Simulation summary

compound	space group	case	experimental value	functional	result
ClV⁺ in 3C-SiC with side Sn and back Sn at (−0.8, +2, 0)% strain	-	-	-	PBE (216 sites)	ZFS parameter D 917.9 MHz; rhombic fine-structure parameter E 16.0 MHz; isotropic hyperfine coupling of ¹³C at C1 96.0 MHz; anisotropic hyperfine constant b of ¹³C at C1 18.6 MHz
AuSn₂	P6₃mc	-	AuSn2 (Pbca): volume = 23.72 Å³/atom (diffraction)	r²SCAN+rVV10	atomic volume 24.7 Å³/atom
Al contact on Si(110) with 3 monolayers of AlP in between	-	-	-	DFT-PBEsol	log₁₀ D(E_midgap) 13.23 per eV and cm²; separation work 2.07 J/m²
CaAl₂S₄ (calcium thioaluminate)	Fd3̄m	-	-	r²SCAN+rVV10	atomic volume 20.8 Å³/atom
Lu₃InSe₆(001)	C2/m	-	-	r²SCAN+rVV10	specific surface energy 0.54 J/m²
ZnTe with 10^16.75 phosphorus dopant atoms per cubic centimetre, synthesized at 700 °C with the anion share set to 0.4	-	-	-	r²SCAN	decimal logarithm of the hole number density per cubic centimetre 17.48; dopant supersaturation -1.03 eV
ErNiBi	F-43m	(100) surface	-	learned potential, on a structure that it relaxed and DFT didn't	H adsorption energy from a machine-learned potential (structure relaxed with the same potential) -0.36 eV; CH₃ adsorption energy from relaxation with a machine-learned potential 0.22 eV; MLP-predicted Ead of H minus that of CH₃ on the MLP-relaxed structure -0.58 eV
quartz-type germanium oxide	-	no spin	GeO2 (P3221): volume = 13.53 Å³/atom (diffraction)	HSE06+D3	atomic volume 13.4 Å³/atom